Simulation summary

With MACE-MPA-0 (machine-learned potential), we obtain for PtCu3 (Pm-3m) (-1.5% uniaxial strain along [110]) a volume of 12.9 Å³/atom.

With PBEsol, we obtain for Cr3Te2Se2 (C2/m) (spins alternating (010) planes) a volume of 19.7 Å³/atom.

Calculations on C6Cl4O2 (P21/c) with r2SCAN+rVV10 yield a volume of 16.3 Å³/atom. As measured, it has a volume of 16.71 Å³/atom (123 K, diffraction).

Calculations on Sr4Au3Sn (Pmm2) with PET-OMat-S (machine-learned potential) yield a volume of 31.6 Å³/atom.

With r2SCAN, we obtain for ScAl2Ga2N5 (Imm2) (40% unlike-species pairs, Imm2 ordering) a volume of 11.6 Å³/atom.

Calculations on NiSi2P3 (Cm) with r2SCAN yield a volume of 17.1 Å³/atom.

Calculations on ZrTl2Ga (I4/mmm) with HSE06 yield a volume of 21.7 Å³/atom.

Calculations on CsLaSi2O6 (P4/mmm) with PBEsol yield a volume of 10.7 Å³/atom.